Calculated properties

Hf2NbS5Te (P3m1) by r2SCAN+rVV10 → formation energy -1.47 eV/atom
UPdAs2 (P4/nmm) by optB86b-vdW+U → density of states within about 0.2 eV of the Fermi level 1.336 states/eV per atom, spin polarisation near the Fermi level 75.33 %, largest spin moment on one atom 1.295 μB; vs experiment: ordered moment 1.69 μB (for U, 8.7 K, neutron diffraction)
Au6In5Bi (R32), +4.5% uniaxial strain along [1-100] by HSE12 → density of states within about 0.4 eV of the Fermi level 0.298 states/eV per atom, uniaxial stress, positive in tension 1.985 GPa
Ag7Al (Fmmm) by OFR2 → formation energy -0.03 eV/atom
Au4Ga3Sb3 (P3m1) by r2SCAN → lattice constant a 4.404 Å, lattice constant c 13.16 Å, density 10.23 g/cm³, mean distance to the nearest neighbour 2.699 Å
Ag3SO3F3 (R3) by PBEsol (remark: doubtful: it relaxed to a cell whose proportions differ from the given one's by over 8%) → elastic constant C11 28.95 GPa, elastic constant C12 38.89 GPa, elastic constant C13 23.71 GPa, elastic constant C33 30.98 GPa, elastic constant C44 -2.00 GPa
Cu2ZnGeSe3Te (Cm) by PBEsol → density 5.760 g/cm³, mean distance to the nearest neighbour 2.411 Å, lattice constant a 8.052 Å, lattice constant b 7.993 Å, lattice constant c 6.906 Å, β of the conventional cell 125.2 °
Sr3GeH2 (Cmcm), cell parameters taken from Sr3PbH2 by HSE06 → calculated band gap 0.52 eV
CrPt5 (Pm), [010] axis strained uniaxially by +2.4% by r2SCAN → density of states within about 0.4 eV of the Fermi level 1.086 states/eV per atom, largest spin moment on one atom 3.161 μB
Pt3Ni (P4/mmm), [001] axis strained uniaxially by -0.8% by r2SCAN → calculated band gap 0.00 eV
BiInO3 (Pna21), +1.6% uniaxial strain along [010] by TM → calculated smallest direct gap 3.110 eV
CdNi2Al (P4/mmm) by PBEsol → elastic constant C13 131.2 GPa, elastic constant C33 180.3 GPa, elastic constant C44 93.72 GPa, Poisson's ratio (Hill average) 0.329, longitudinal speed of sound in a polycrystal 5.258 km/s, transverse speed of sound in a polycrystal 2.655 km/s
B2PAs (I-42d), +0.8% uniaxial strain along [001] by HSE06 → mean transverse strain -0.146 %
ZrNb9 (P4/mmm) by PBEsol → calculated band gap 0.00 eV
MnPt4Li3 (Pmmm) by PBEsol → lowest optical phonon at the zone centre (negative if imaginary) 76.11 cm⁻¹
GeC (P3m1) by PBEsol → volume 11.9 Å³/atom
Ni2Cu7Sn3 (P3m1), at 5 GPa by MACE-MPA-0 (machine-learned potential) → volume 13.5 Å³/atom
Fe2Co2Ga (R-3m) by PBEsol → formation energy -0.16 eV/atom
FePb2C6P6 (P-3) by rVV10 → formation energy 0.92 eV/atom
Cs2AuBi (Cmcm) by HSE06 → calculated smallest direct gap 1.296 eV, hole mass (harmonic mean over directions) 1.357 m_e
AgTaO3 (C2/m), at a pressure of 6 GPa by r2SCAN-L (remark: doubtful) → hole mass (harmonic mean over directions) 1.679 m_e
Hf2Al (I4/mmm) by OFR2 → calculated band gap 0.00 eV
Rh3Co4Ni (Pm), +6.75% shear strain between [100] and [010] by SevenNet-l3i5 (machine-learned potential) → energy relative to the unstrained cell 13.50 meV/atom, shear stress 5.080 GPa
CaAuAs (P-6m2) by LDA → elastic Debye temperature 237.4 K
CoAg5Al (I4mm) by PET-OMat-S (machine-learned potential) → elastic constant C44 43.57 GPa, Poisson's ratio (Hill average) 0.368, longitudinal speed of sound in a polycrystal 3.863 km/s, transverse speed of sound in a polycrystal 1.765 km/s, elastic Debye temperature 232.7 K
Ti6NbAl5 (P2/m), at a pressure of 12 GPa by r2SCAN → longest distance from Nb to its first shell of neighbours 2.913 Å, change in volume -7.909 %
Cr2B3 (Cmcm), +1% [010] uniaxial strain, lateral dimensions fixed by SevenNet-l3i5 (machine-learned potential) → energy relative to the unstrained cell 1.166 meV/atom, uniaxial stress, positive in tension 4.706 GPa
WCrCo6 (Pmm2) by PBEsol (remark: doubtful) → formation energy -0.05 eV/atom
TiMnAu6 (C2/m) by PET-OMat-S (machine-learned potential) → shear modulus (Hill average) 32.87 GPa, Young's modulus (Hill average) 90.93 GPa, Poisson's ratio (Hill average) 0.383, longitudinal speed of sound in a polycrystal 3.351 km/s, transverse speed of sound in a polycrystal 1.458 km/s, elastic Debye temperature 189.7 K
Pb4PSbBr2 (P2/m) by PET-OMat-S (machine-learned potential) → formation energy -0.40 eV/atom
PbGe9 (I-4m2), ε_biax = +0.5% in the (100) plane by PBEsol → volume 24.6 Å³/atom
LaAg2AlPb (I4mm), ordered, space group I4mm, 50% unlike pairs by r2SCAN → formation energy -0.37 eV/atom